Computed values

At the r2SCAN+D4 level, Bi7AlGe8Te20 (P3m1) (no spin) shows a V/N of 31 Å³ per atom.
At the r2SCAN meta-GGA level, Ti3AuN (Pm-3m) shows a V/N of 14 Å³ per atom.
At the DFT (PBEsol) level, Ta4N5 (I4/m) shows a V/N of 11 Å³ per atom.
According to r2SCAN+rVV10, Na2AgAl3(P2S6)3 (C2) has a V/N of 21 Å³ per atom.
According to r2SCAN meta-GGA, MoCd8Zn7Si16P32 (I-4) has a V/N of 20 Å³ per atom.
At the r2SCAN meta-GGA level, Bi3SbTe6 (R3m) shows a V/N of 36 Å³ per atom.
According to r2SCAN+rVV10, Sr3Ca2Bi3 (P63/mcm) has a V/N of 35 Å³ per atom.
According to r2SCAN+U, CaY7Cr8Te8O48 (P-1) has a V/N of 12 Å³ per atom.
At the r2SCAN meta-GGA level, zircon-type TmCrO4 shows a V/N of 13 Å³ per atom. When TmCrO4 (I41/amd) is measured, the volume is 12.74 Å³/atom (diffraction).
According to r2SCANh, B4 zinc oxide has a V/N of 12 Å³ per atom. When it is measured, the volume is 11.90 Å³/atom (293 K, diffraction).
According to r2SCAN meta-GGA, CdCN2 (cadmium cyanamide) (R-3m) has a V/N of 13 Å³ per atom. Measurements on it find a volume of 13.10 Å³/atom (diffraction).
At the r2SCAN meta-GGA level, Sc3MgCd4 (Im-3m) shows a V/N of 22 Å³ per atom.
At the r2SCAN meta-GGA level, CuZnF5 (P21/c) shows a V/N of 12 Å³ per atom.
According to r2SCAN meta-GGA, RbMgAuS2 (Cmme) has a V/N of 26 Å³ per atom.
According to r2SCAN+rVV10, Sb2OF8 (C2/c) has a V/N of 13 Å³ per atom.
At the r2SCAN meta-GGA level, K2BaTa2O7 (I4/mmm) shows a V/N of 15 Å³ per atom.